Calculated properties

BaSrCuGe (barium strontium copper germanide) (R3m) | r²SCAN+SOC | formation energy from the elements -0.4 eV/atom
MnHgCl₂ (manganese mercury chloride) (C2/m), +1.6% equibiaxial strain in (010) | r2SCAN | volume per atom 28 Å³/atom
MgGa₂SnO₆ (magnesium gallium tin oxide) (P-3m1) | rVV10 (remark: without LO-TO splitting) | highest-frequency Γ mode without LO–TO splitting 764 cm^-1
RuCo₂Si₃ (ruthenium cobalt silicide) (P4/mmm) | r2SCAN | density of electronic states g(E) within roughly 0.2 eV on either side of the Fermi level 0.465 states/eV per atom
Pd-Ni-Al compound PdNi₂Al (P4/mmm), -1.5% strain applied along the [001] axis | HSE06 | lowest zone-center optical phonon frequency (negative if imaginary) 156.9 cm^-1
Zr-Nb-Mo compound ZrNb₂Mo₃ (P4/mmm), in the TiNb₂Mo₃ lattice | r²SCAN+SOC | density of electronic states g(E) within roughly 0.2 eV on either side of the Fermi level 0.896 states/eV per atom
In₅P₄Sb (I-4) | PBEsol | directional harmonic mean hole mass ⟨1/m_h*⟩⁻¹ 0.073 m0 | modulus of rigidity (Hill average) 29.42 GPa | modulus of elasticity (Hill average) 76.01 GPa | C11 93.50 GPa | C12 40.63 GPa
Cr-In compound CrIn₄ (Im-3m) | GAM | lowest zone-center optical phonon frequency (negative if imaginary) 41.65 cm^-1
In₃PAsSb (Cm) | PBEsol (remark: without LO-TO splitting) | highest-frequency Γ mode without LO–TO splitting 300 cm^-1
stannite Cu₂HgSiTe₄, +0.8% strain applied along the [100] axis | PET-OMat-S (machine-learned potential) | elastic strain energy 0.215 meV/atom | uniaxial stress (tension positive) 0.288 GPa
BaSrPdO₂Se (I4/mmm) | MACE-MPA-0 (machine-learned potential) | volume per atom 20 Å³/atom
Au-Cu compound Au₂Cu (I4/mmm) | BEEF-vdW | volume per atom 17 Å³/atom
Cd2MgSeTe2 (Imm2) | PBEsol | S-wave velocity of the polycrystalline material 1.649 km s⁻¹ | Debye temperature from elastic constants 174.7 K
Hf-Ta-In compound HfTaIn₄ (P4/mmm), ε_biax = +2% in the (001) plane, all other strains zero | HSE06 | density of electronic states g(E) within roughly 0.2 eV on either side of the Fermi level 0.436 states/eV per atom | elastic strain energy 10.39 meV/atom | mean in-plane stress (negative in compression) 3.494 GPa
Ca₃InO (calcium indium oxide) (Pm-3m), at a pressure of 4 GPa | PBEsol | resistivity ρ at 300 K 44 micro-ohm cm
W (Pm-3n) | SevenNet-l3i5 (machine-learned potential) | volume per atom 16 Å³/atom; vs experiment: volume 16.42 Å³/atom (diffraction)
MnWF₆ (manganese tungsten fluoride) (R-3) | PBEsol | magnetic moment 0.4 Bohr magnetons per atom
Ti-Fe compound Ti₃Fe (Immm) | PBEsol | volume per atom 14 Å³/atom
KMg₄Sb₃ (potassium magnesium antimonide) (R-3m), +2% equibiaxial strain in (0001) | mTASK | calculated smallest direct gap 2.116 eV
Mn-Ni-Ir-Pt compound MnNiIrPt (Pmmm) | PET-OMat-S (machine-learned potential) | modulus of rigidity (Hill average) 113.4 GPa | modulus of elasticity (Hill average) 283.8 GPa | polycrystalline Poisson's ratio ν (Hill average) 0.252 | speed of sound (longitudinal, polycrystalline) 4.699 km s⁻¹ | S-wave velocity of the polycrystalline material 2.706 km s⁻¹ | Debye temperature from elastic constants 376.4 K
InAlAsBi (Pmmn) | PET-OMAD-S (machine-learned potential) (remark: without LO-TO splitting) | highest-frequency Γ mode without LO–TO splitting 254 cm^-1
SiGe₄C (P3m1), +1.5% strain applied along the [1-100] axis | r2SCAN | cell length a 3.787 Å | c-axis lattice parameter 9.216 Å | density ρ 4.844 g cm⁻³ | mean NN distance 2.209 Å | minimum first-shell coordination distance d_min of C 1.987 Å | longest C–neighbour distance in the first coordination sphere 2.286 Å
Hf₃ZrNb₂N₆ (hafnium zirconium niobium nitride) (P-6m2) | PBEsol | density of electronic states g(E) within roughly 0.4 eV on either side of the Fermi level 0.338 states/eV per atom | modulus of rigidity (Hill average) 170.5 GPa | modulus of elasticity (Hill average) 428.6 GPa | C11 543.0 GPa | C12 170.4 GPa | C13 162.1 GPa
KNa₂P (potassium sodium phosphide) (Pmmn), -0.75% equibiaxial strain in (001) | r2SCAN (remark: without LO-TO splitting) | highest-frequency Γ mode without LO–TO splitting 240 cm^-1
Nb-Mo-Pt compound NbMoPt₆ (P-6m2) | PBEsol | speed of sound (longitudinal, polycrystalline) 4.859 km s⁻¹ | S-wave velocity of the polycrystalline material 2.454 km s⁻¹ | Debye temperature from elastic constants 330.7 K
Rb₂InGaH₄ (rubidium indium gallium hydride) (Amm2) | PET-OMAD-S+D3(BJ) (machine-learned potential) | volume per atom 20 Å³/atom
In3Sn (I4/mmm) | HSE06 (remark: doubtful: it relaxed to a cell whose proportions differ from the given one's by over 8%) | calculated energy gap 0.0 eV
MgZnO₂ (magnesium zinc oxide) (C2/m), -2% strain applied along the [010] axis | PBEsol | elastic strain energy 3.435 meV/atom | uniaxial stress (tension positive) -5.354 GPa
Zr-Au-Ga compound ZrAuGa (F-43m) | HSE06 | bulk elastic modulus 129 GPa
Sc₃C₂ (scandium carbide) (R-3c) | r2SCAN | volume per atom 15 Å³/atom
fluorite-type PtAl2 (Fm-3m) | OFR2 | density of electronic states g(E) within roughly 0.2 eV on either side of the Fermi level 0.395 states/eV per atom | Fermi-surface average of v_F 9.892 10⁵ m/s
AgCs₂AlF₆ (silver cesium aluminum fluoride) (Fm-3m) | HSE06 | formation energy from the elements -2.9 eV/atom